| Compound | Space group | System | Method | Remark | Result | expt. |
|---|---|---|---|---|---|---|
| AlGaAs₂ | Cm | - | MACE-MPA-0+D3(BJ) (machine-learned potential) | - | cell volume per atom 22.8 Å³/atom | - |
| SnSb2O6 | R3 | R3 order with 35% unlike pairs | PBEsol0 | doubtful: it includes the strain energy of another functional's geometry | energy relative to the R3 ordering with 50% unlike pairs -4.329 meV per atom | - |
| Ta2WCo9 | R3m | - | GGA-PBEsol | - | cell volume per atom 11.4 Å³/atom | - |
| Ta2Ir3Cu3 | P-4m2 | at 15 GPa | GGA-PBEsol | - | calculated band gap Eg 0.00 eV | - |
| AlGa₃In₂P₆ | P3m1 | - | GGA-PBEsol | - | minimum optical phonon frequency ω_min at the Γ point (imaginary modes negative) 40.50 cm⁻¹ | - |
| MoW₃O₁₂ | P4mm | biaxial ε∥ = +1%, (001) plane | GGA-PBEsol | - | average in-plane stress (tensile positive) 4.552 GPa | - |
| AgCuAl2S4 | I-4 | - | PET-MAD-S 1.6 (machine-learned potential) | - | C44 33.12 GPa; isotropic Poisson ratio (VRH) 0.345; longitudinal sound speed in the polycrystalline material 5.378 km/s; transverse elastic wave velocity in the polycrystal 2.613 km/s; θD from elastic constants 323.3 K | - |
| Pd₂CoHf₃Ge₃ | Amm2 | - | r²SCAN | - | calculated band gap Eg 0.00 eV | - |
| AlCuAg₂ | C2/c | - | PBEsol+D3 | doubtful: it includes the strain energy of another functional's geometry | formation enthalpy -0.14 eV/atom | - |
| Ga4B3Sb7 | R3m | - | r²SCAN | - | cell volume per atom 24.1 Å³/atom | - |
| Zn₄S₃Se | P3m1 | biaxial ε∥ = +1.5%, (112̄0) plane | CHGNet 0.3.0 (machine-learned potential) | - | cell volume per atom 21.3 Å³/atom | - |
| wolframite-type ScTaO4 | P2/c | +3% uniaxial strain along [001] | r²SCAN | - | lattice parameter a 4.751 Å; b lattice parameter 5.680 Å; unit cell dimension c 5.279 Å; D_calc 6.761 g/cc; mean distance to the closest neighbouring atom 1.967 Å; minimum first-shell coordination distance d_min of O 1.899 Å | - |
| ZnMg₃O₄ | P2₁/m | - | MACE-MPA-0 (machine-learned potential) | - | cell volume per atom 9.8 Å³/atom | - |
| cubic perovskite BTO | - | +1% strain applied along the [001] axis | rigid-ion Morse (force field) | - | cell volume per atom 12.9 Å³/atom | unstrained BaTiO3 (Pm-3m): volume 12.87 Å³/atom (diffraction) |
| Zn₅MgO₆ | R3 | biaxial ε∥ = +2%, (0001) plane | HSE06@PBE | - | calculated lowest direct bandgap 2.783 eV | - |
| alpha-molybdenum(VI) oxide | - | - | r²SCAN | doubtful: it includes the strain energy of another functional's geometry | energy difference ΔE with respect to the P21/c phase 27.72 meV per atom | - |
| GeSi₇ | P4̄3m | -2.25% biaxial strain in (001), no Poisson relaxation | DFT-LDA | - | strain energy 14.22 meV per atom; average in-plane stress (tensile positive) -5.349 GPa | - |
| CdCu₅O₆ | Cm | - | MACE-MPA-0 (machine-learned potential) | - | Voigt–Reuss–Hill shear modulus 22.26 GPa; Hill Young's modulus EH 58.18 GPa; isotropic Poisson ratio (VRH) 0.307; longitudinal sound speed in the polycrystalline material 3.688 km/s; transverse elastic wave velocity in the polycrystal 1.947 km/s; θD from elastic constants 280.0 K | - |
| Ni3Sn4 | C2/m | -0.5% uniaxial strain along [010] | PET-MAD-S 1.6 (machine-learned potential) | - | cell volume per atom 17.7 Å³/atom | unstrained Ni3Sn4 (C2/m): volume 17.86 Å³/atom (diffraction) |
| TiNbCN | Cm | +0.75% biaxial strain in the (001) plane | r²SCAN | - | cell volume per atom 10.5 Å³/atom | - |
| half-Heusler NiVAs | F4̄3m | - | GGA-PBEsol | - | formation enthalpy -0.21 eV/atom | - |
| tin monoxide (SnO) | - | 2D slab, +0.5% in-plane biaxial strain | GGA-PBE | - | ionization potential 5.24 eV | - |
| CaSrO₂ | R3̄m | -2.4% strain applied along the [0001] axis | GGA-PBE | - | cell volume per atom 15.6 Å³/atom | - |
| ScLaMgO₄ | I4mm | - | WC | - | calculated lowest direct bandgap 2.892 eV | - |
| VTaSe₅ | I4mm | - | r²SCAN | doubtful | highest spin magnetic moment among all atomic sites 1.209 μB | - |
| Sc₂AsPO₈ | I4̄m2 | biaxial ε∥ = -1.5%, (001) plane | GGA-PBE | - | calculated band gap Eg 4.33 eV | - |
| NbTa₂Ge₃Si₃ | C2 | +1.5% strain applied along the [100] axis | GGA-PBE | - | average DOS within approximately ±0.2 eV of the Fermi level 0.362 states/eV per atom | - |
| SnRb₂GeBr₆ | P4/mmm | - | PET-OMAD-S+D3(BJ) (machine-learned potential) | - | K0 25 GPa | - |
| SiGe | R3m | - | GGA-PBE | - | D_calc 3.815 g/cc; mean distance to the closest neighbouring atom 2.421 Å; lattice parameter a 3.953 Å; unit cell dimension c 48.59 Å; mean bond length between the Ge site and its 4 nearest neighbours 2.424 Å | - |
| NiPtFe₂ | P2/m | - | DFT-LDA | - | magnetic moment per atom 1.51 μB/atom | - |
| VSn2S2Se4 | Cm | - | DFT-LDA | - | average DOS within approximately ±0.2 eV of the Fermi level 0.569 states/eV per atom; spin polarisation in the vicinity of the Fermi level 49.63 %; highest spin magnetic moment among all atomic sites 0.854 μB | - |
| SnZnCdO₄ | Imma | -4.5% strain applied along the [100] axis | GLLB-SC | - | calculated band gap Eg 2.11 eV | - |